HISS predicts that Ag2MnZrSe4 (Fmm2) has a cell volume per atom of 27.5 A^3/atom. r2SCAN meta-GGA predicts that Ag₂SrP₂ (I4/mmm, #139) has a cell volume per atom of 20.1 A^3/atom. HSE06 hybrid DFT predicts that MgZnO2 (P4/nmm) (+3% uniaxial strain along [100]) has a calculated minimum direct band gap of 4.542 eV. When MgZnO2 (alloy, P63mc) is measured, the band gap is 4.5 eV (film). rev-vdW-DF2 predicts that SnHgAg₂S₃Te (Cm, #8) has a heat of formation of -0.22 eV per atom. DFT (PBEsol) predicts that B₂NP (P-4m2, #115) (+2% biaxial strain in the (001) plane) has a cell volume per atom of 8.9 A^3/atom. r2SCAN meta-GGA gives Ti (Fddd, #70) a density of states N(E) averaged over approximately EF ± 0.2 eV of 1.913 states/eV per atom and a ⟨vF⟩ of 2.391 10⁵ m/s. r2SCAN meta-GGA predicts that BiFeO3 (R-3c) has a cell volume per atom of 12.0 A^3/atom. When BiFeO3 (R3c) is measured, the volume is 12.46 Å³/atom (298 K, diffraction). PBE0 gives AlSc₂N₃ (I4/mmm, #139) (+2% biaxial strain in the (001) plane, other dimensions held) a calculated energy gap of 2.09 eV. DFT-LDA predicts that ZnZrSb₂ (Amm2, #38) (remark: doubtful: it includes the strain energy of another functional's geometry) has a heat of formation of -0.40 eV per atom. PBEsol on HSE06 bands with spin–orbit coupling gives Mg3ZnO4 (Cmmm) (+2.4% biaxial strain in the (001) plane) a mean mobility of electrons over crystal directions at 300 K of 215.7 cm2/V·s, an average electron mobility μe parallel to the strain plane at 300 K of 221.4 cm2/V·s and a μn (300 K, normal to strain plane) of 204.3 cm2/V·s. SevenNet-l3i5 (machine-learned potential) predicts that AlNi₅As (P4/mmm, #123) has a lowest q = 0 optical phonon frequency ν_opt (minus sign if imaginary) of 130.4 cm⁻¹. HSE06 hybrid DFT gives ScLuSe₂ (R3m, #160) (remark: without LO-TO splitting) a highest optical phonon frequency at Γ of 257 cm⁻¹. PET-OMat-S (machine-learned potential) predicts that InKRb₂I₂Br₂ (P2/m, #10) has a heat of formation of -1.46 eV per atom. optB88-vdW gives TiZrGeSi₃ (C2, #5) a calculated energy gap of 0.00 eV. HSE06 hybrid DFT predicts that Pt₄P₃N₅ (R3, #146) (remark: doubtful) has an E_mix (ref. PtN₂ and PtP₂, both Pa-3) of 30.36 meV/atom. r2SCAN meta-GGA predicts that HfTaSi2O7 (C2) has a mass density of 6.777 g cm⁻³, an average nearest-neighbor distance ⟨dNN⟩ of 1.713 Å, a unit-cell edge length a of 6.621 Å, a cell length b of 7.834 Å, a c-axis length of 5.040 Å and an angle between the a and c axes of the conventional cell of 98.49 deg. DFT (PBEsol) gives Ni₅Mo (P-62m, #189) a heat of formation of -0.06 eV per atom. DD-PBE0 predicts that zinc-blende CdS (F-43m) (+0.5% biaxial strain in the (110) plane) has a calculated minimum direct band gap of 2.062 eV. Experiment gives unstrained CdS (sphalerite, F-43m) a band gap of 2.42 eV (298 K). DFT (PBEsol) gives Hg₃SbS₄ (P-43m, #215) a heat of formation of -0.01 eV per atom. PET-OMat-S+D3(BJ) (machine-learned potential) predicts that MgCaSrP₂ (Cmc2₁, #36) has an isotropic shear modulus μ (Hill approximation) of 33.41 GPa, a VRH-averaged elastic modulus E of 81.29 GPa, a Hill-averaged Poisson ratio of 0.217, a polycrystalline longitudinal sound velocity of 5.571 km/s, a transverse acoustic velocity vT in polycrystalline form of 3.350 km/s and a Debye temperature (elastic) of 383.1 K. DFT (PBEsol) predicts that SrBaH₃Cl (C2/m, #12) has a calculated minimum direct band gap of 1.848 eV. HSE06 hybrid DFT predicts that K₂N₃I (P4/mbm, #127) has a cell volume per atom of 24.5 A^3/atom. DFT (PBEsol) gives Te (P3₁21, #152) (at 0.5 GPa) an isotropic shear modulus μ (Hill approximation) of 25.12 GPa, a VRH-averaged elastic modulus E of 62.44 GPa, a C11 of 59.56 GPa, a C12 of 15.02 GPa, a C13 of 37.30 GPa and a C33 of 94.03 GPa. When Te (A8, P3121) at ambient pressure is measured, the shear modulus is 15.7 GPa. When Te (P3121) at ambient pressure is measured, the Young's modulus is 41.369 GPa, the C12 is 8.45 GPa (single crystal) and the C33 is 70.8 GPa (single crystal). When Te (P3221) at ambient pressure is measured, the C11 is 33 GPa. When Te (trigonal, P3121) at ambient pressure is measured, the C13 is 25.7 GPa (single crystal, 298 K). MACE-MPA-0 (machine-learned potential) gives Zn₂BeMgTe₄ (R3m, #160) (-1.6% biaxial strain in the (10-10) plane) a lowest q = 0 optical phonon frequency ν_opt (minus sign if imaginary) of 32.13 cm⁻¹.